First-principles data

At the r²SCAN level, Sr2CoCuP2 in P-6m2 shows a crystal density of 4.950 g/cm3, an avg. NN distance r_NN of 2.580 Å, a lattice parameter a of 3.951 Å, a cell length c of 8.923 Å and an average Co-site bond length (3 nearest neighbors) of 2.281 Å. At the SevenNet-0 (machine-learned potential) level, CoPd5 in P-6m2 ((0001) plane strained biaxially by -0.8%) shows a strain energy per atom of 1.839 meV atom⁻¹ and an average in-plane normal stress (+ tensile, − compressive) of -2.538 GPa. At the GGA-PBEsol level, CrNb5 in Cmmm ((001) plane strained biaxially by -1%) shows a computed band gap of 0.00 eV. At the HSE level, AlIn3N5Y in Imm2 (same cell size and shape as ScIn3AlN5) shows a computed minimum direct energy gap of 1.593 eV, a harmonic mean of the directional hole effective masses of 0.644 m_0, a G_Hill of 46.80 GPa, an aggregate Young's modulus Y (VRH) of 129.2 GPa, a VRH Poisson's ratio of 0.380 and a polycrystalline longitudinal elastic wave velocity v_l of 6.218 km s⁻¹. According to GGA-PBEsol, ordered MnP0.25As0.75 in Pm has a shortest P–neighbor distance in the first coordination shell of 2.238 Å and a longest P bond length in the first coordination shell of 2.464 Å. According to MACE-MPA-0 (machine-learned potential), MnFeCo3Pd3 in P4mm has a formation energy per atom of -0.02 eV atom⁻¹. According to SOGGA11, As2BIn in P3m1 has a mean atomic volume of 20.3 Å³/atom. At the LMBJ level, Ga2Te3 in I41md shows a computed band gap of 1.49 eV. When Ga2Te3 (F-43m) is measured, the band gap is 1.08 eV (optical absorption edge). At the vdW-DF-C09 level, Cd4S5Sn in R-3m shows a formation energy per atom of -0.72 eV atom⁻¹. At the HSE level, FeZrF6 in P4/mmm (P4/mmm order with 67% unlike pairs) shows a largest local magnetic moment (spin contribution) of 3.761 μ_B. At the GGA-PBEsol level, GdO3V in Pm-3m (same cell size and shape as PrVO3) (remark: doubtful) shows a net magnetization of 1.27 μB per atom. At the mBEEF level, O4Rb4Ru in C2/m shows a net magnetization of 0.22 μB per atom. According to HISS, Ag2Br6Ir in R-3 has a computed band gap of 0.00 eV. At the r²SCAN level, ordered Ge5Sn1.5Si0.5C in Cm shows a lattice parameter a of 13.61 Å, a b-axis lattice constant of 7.834 Å, a cell length c of 7.883 Å, a crystal density of 5.471 g/cm3, an avg. NN distance r_NN of 2.259 Å and an angle β between the conventional lattice vectors a and c of 125.0 degrees. At the HSE level, Ni3Sc2 in Cmce (remark: without LO-TO splitting) shows a highest Γ-point phonon frequency of 329 cm^-1. At the HISS level, ordered ZrS0.2Se1.8 in P3m1 shows a computed band gap of 1.30 eV. According to PET-OMat-S (machine-learned potential), LaIr2Ga2 in P4/nmm has a G_Hill of 31.36 GPa, an aggregate Young's modulus Y (VRH) of 87.09 GPa, an elastic constant C11 of 180.3 GPa, an elastic constant C12 of 96.65 GPa, an elastic constant C13 of 106.8 GPa and an elastic constant C33 of 192.4 GPa. According to DD-RSH-CAM, CS2 in Pnma (at 0.5 GPa) has a computed band gap of 5.41 eV. At the MACE-MPA-0 (machine-learned potential) level, Al4PtRh3 in Im-3m (same cell size and shape as PtNi3Al4) shows a bulk modulus of 290 GPa. At the HSE level, Pb5Se6Zn in C2/m shows a computed band gap of 1.10 eV. According to MACE-MPA-0 (machine-learned potential), Al2As2Ga3InSb4 in P1 (under uniaxial strain of +1% in the [010] direction) has a strain energy per atom of 0.617 meV atom⁻¹ and a uniaxial tensile stress (negative in compression) of 0.692 GPa. According to SevenNet-0 (machine-learned potential), GaSe4Te4W4 in F-43m has a formation energy per atom of -0.37 eV atom⁻¹. At the PET-OMAD-S (machine-learned potential) level, Mg2Pt4AlGa3 in Pmm2 shows a mean atomic volume of 16.6 Å³/atom. According to r²SCAN, SrCa2Sc4O9 in R32 has a computed band gap of 4.48 eV. At the HLE17 level, GeO2S2Sr2 in C2/m shows a computed band gap of 2.44 eV. According to optB88-vdW, chalcopyrite CuGaTe2 (uniaxial [100] strain of +3%, laterally clamped) (remark: doubtful: the gap is so narrow that the bands may be inverted) has an electron band mass of 0.03 m_0. According to PET-OMAD-S (machine-learned potential), SrAgGe3 in I4mm has a lowest zone-center optical phonon frequency (negative if imaginary) of 63.59 cm^-1. According to r2SCAN+D3(BJ), C8H2Cl4O4 in C2/m (under an applied pressure of 4.5 GPa) has a harmonic mean of the directional hole effective masses of 2.381 m_0. At the GGA-PBEsol level, Al3AsP2 in P3m1 (under an applied pressure of 1 GPa) shows a volume strain ε_V of -1.187 %. At the GGA-PBEsol level, CN in Pnnm (under an applied pressure of 4 GPa) shows a mean atomic volume of 6.1 Å³/atom. At the GGA-PBEsol level, Co3Fe5NiPt in P4mm (remark: doubtful) shows a DOS near E_F (about ±0.2 eV) of 0.870 states/eV per atom and a spin polarization near E_F of -61.46 %. According to LDA (VWN), Cu4IrPt5 in P4/mmm has a DOS near E_F (about ±0.2 eV) of 1.073 states/eV per atom.